DFT-PBE gives Sr2MgMoO6 in I4/m a cell length a of 5.611 angstrom and a unit cell dimension c of 8.033 angstrom. In experiments on it, a = 5.571, c = 7.923 Å (298 K, neutron powder diffraction).

DFT-r2SCAN gives a nitrogen-for-oxygen substitution in tetragonal LaVO4 in #141 (doped with 12.5% nitrogen) a cell length a of 7.511 angstrom, a unit cell dimension c of 6.576 angstrom, a mean shortest interatomic distance from the doping site of 1.785 angstrom and a volume change per atom of 1.711 %.

DFT-PBE gives FeCoB2 in Pmc21 a cell length a of 3.007 angstrom, a lattice parameter b of 3.942 angstrom, a unit cell dimension c of 5.295 angstrom, a crystallographic density Dx of 7.217 g/cm3, a mean nearest-neighbour distance of 1.958 angstrom and a minimum interatomic distance of 1.818 angstrom.

DFT-PBEsol predicts that a slab cut parallel to the (100) plane of ordered Sn0.5Ge0.5 (with a thickness of about 11 Å) has a cell length a of 5.336 angstrom, a lattice parameter b of 6.419 angstrom, a mean nearest-neighbour distance of 2.714 angstrom and a thickness excluding van der Waals radii of 9.776 angstrom.

DFT-r2SCAN predicts that ThHg2 in #194 has a cell length a of 4.857 angstrom, a unit cell dimension c of 7.599 angstrom, a crystallographic density Dx of 13.55 g/cm3, a mean nearest-neighbour distance of 2.993 angstrom and a minimum interatomic distance of 2.883 angstrom. In experiments on it, a = 4.822, c = 7.438 Å (diffraction).

PBE+D3(BJ) predicts that a niobium-for-molybdenum substitution (next to 4 S and 2 Se) in Mo4S4SeTe3 in #8 (1 out of 8) has a cell length a of 26.20 angstrom, a lattice parameter b of 3.302 angstrom, a unit cell dimension c of 5.731 angstrom, a mean dopant-site bond length (CN = 6) of 2.495 angstrom and a volume change per atom of 0.226 %.

DFT-PBE predicts that a zirconium-for-scandium substitution in YSc2AlN4 in #12 (25% Zr-doped, biaxial ε∥ = +1% in (100) (parent hex. {0001})) has a cell length a of 10.60 angstrom, a lattice parameter b of 3.231 angstrom, a unit cell dimension c of 5.647 angstrom, a mean dopant-site bond length (CN = 6) of 2.274 angstrom and a volume change per atom of 0.202 %.

DFT-r2SCAN predicts that an arsenic-for-carbon substitution (site 3 of 10) in TiSiC2 in #8 (1 out of 20) has a cell length a of 26.96 angstrom, a lattice parameter b of 3.215 angstrom, a unit cell dimension c of 5.597 angstrom, a mean dopant-site bond length (CN = 4) of 2.309 angstrom and a volume change per atom of 3.355 %.